C5H5AgN2O2 (P21/c): calculated and measured properties

Volume: calculated: r2SCAN+rVV10 9.4 Å³/atom | experiment: 10.01 Å³/atom (294 K, diffraction)